DFT results

compound	space group	case	functional	remark	result	observed
Pb4SSe2Te	P4mm	-	WC	doubtful: it includes the strain energy of another functional's geometry	formation energy -0.5 eV per atom	-
TiRuCuSn	I-4m2	on the lattice of TiRuIrSn	LAK	-	density of states within about 0.2 eV of the Fermi level 0.928 states/eV per atom; mean Fermi velocity 1.966 10⁵ m/s	-
AuBiS2	R-3m	-1.5% biaxial strain in the (0001) plane	DFT-r2SCAN	-	volume 28 Å³ per atom	-
Al2CaTe4	I422	-	DFT-r2SCAN	-	volume 32 Å³ per atom	-
CdSe2Te3Zn4	R3m	-	DFT-PBEsol	-	calculated smallest direct gap 0.579 eV	-
GaNi4Y	Cmmm	using the YNi4Si cell parameters	DFT-HSE06	-	calculated band gap 0.0 eV	-
Pd3Pt5	Amm2	-	DFT-PBEsol	-	volume 15 Å³ per atom	-
YSc2InN4	Pmm2	+2% biaxial strain in the (010) plane	DFT-HSE06	-	calculated band gap 1.7 eV	-
Nb6PdTa	Pm-3	-	DFT-r2SCAN	-	density of states within about 0.2 eV of the Fermi level 1.322 states/eV per atom	-
Mg5ZnO6	P4/mmm	-	MACE-MPA-0 (machine-learned potential)	-	volume 10 Å³ per atom	-
Cu2NbSi4Zr	P4mm	-	DFT-PBEsol	without LO-TO splitting	highest zone-center phonon 381 cm⁻¹	-
AgAlIn4Se8	P-42m	-	DFT-PBEsol	without LO-TO splitting	highest zone-center phonon 355 cm⁻¹	-
CdB2TiO6	R-3	-	DFT-PBEsol	-	hole mass (harmonic mean over directions) 1.083 m_e; shear modulus (Hill average) 65.75 GPa; Young's modulus (Hill average) 172.1 GPa; elastic constant C11 324.5 GPa; elastic constant C12 120.8 GPa	-
Ti4ZnC2Sb	P-6m2	-	PET-OMat-S (machine-learned potential)	-	formation energy -0.6 eV per atom	-
In2SbTe	P4/mmm	-	PET-OMAD-S (machine-learned potential)	-	volume 28 Å³ per atom	-
CuPtZr4	I422	-	DFT-r2SCAN	-	lattice constant a 6.686 Å; lattice constant c 5.271 Å; density 8.788 g/cm³; mean distance to the nearest neighbour 2.772 Å	-
AgAuBeGeS4	I-4	-	CAM-B3LYP+SOC	without LO-TO splitting	highest zone-center phonon 546 cm⁻¹	-
zirconium trisulfide (ZrS3)	P21/m	-2.4% biaxial strain parallel to (001)	DFT (LDA)	-	energy relative to the unstrained cell 11.72 meV/atom; mean in-plane stress, positive in tension -4.186 GPa	-
SiO2	I-42d	-	DFT-HSE06	-	calculated band gap 7.7 eV	SiO2 (amorphous, fused silica): band gap 9.0 eV (298 K)
Hg3S5Zn2	Imm2	-	DFT-r2SCAN	-	density 6.394 g/cm³; mean distance to the nearest neighbour 2.403 Å; lattice constant a 3.997 Å; lattice constant b 20.11 Å; lattice constant c 5.769 Å; mean distance from the S site to its 4 nearest neighbours 2.474 Å	-
C3Si4Sn3	R3m	+1% biaxial strain parallel to (0001)	r2SCAN+SOC	doubtful	density of states within about 0.2 eV of the Fermi level 0.131 states/eV per atom; energy relative to the unstrained cell 1.769 meV/atom	-
AlB2-type magnesium diboride	P6/mmm	-	optB88-vdW	-	density of states within about 0.4 eV of the Fermi level 0.227 states/eV per atom	-
CsSbTe2	R3m	-	OFR2	-	calculated band gap 0.8 eV	-
GeSi5Ta2V	C2	-	DFT-PBEsol	-	volume 14 Å³ per atom	-
Ba2NbO6Ti	Fm-3m	at 4 GPa	DFT-r2SCAN	-	electron-phonon coupling constant λ 0.184; electrons' mean free path at 300 K 13.47 nm	-
wurtzite ZnTe	P63mc	+4.5% uniaxial strain along [0001]	DFT-HSE06	-	calculated smallest direct gap 1.913 eV	ZnTe (P63mc): band gap 2.3 eV (nanostructure, micro-photoluminescence of single nanowires at room temperature)
Pb2STe4Zn3	R3m	-	DFT-PBEsol	doubtful: the gap is so narrow that the bands may be inverted	electron effective mass 0.58 electron masses	-
As3Cd3S2Sc3Se	Cm	-	mBEEF	-	volume 28 Å³ per atom	-
Sr4TeSe3	Pmmm	-	DFT (LDA)	doubtful: it includes the strain energy of another functional's geometry	formation energy -2.0 eV per atom	-
Ta2W3Ru2	R-3m	-	BEEF-vdW	-	volume 16 Å³ per atom	-
HgSe2Zn	Cm	at 4 GPa	Stillinger-Weber (force field)	without LO-TO splitting	highest zone-center phonon 338 cm⁻¹	-
Ti4VC4	I4/m	on the lattice of Ti4HfC4	DFT-r2SCAN	-	lowest optical phonon at the zone centre (negative if imaginary) 213.5 cm⁻¹	-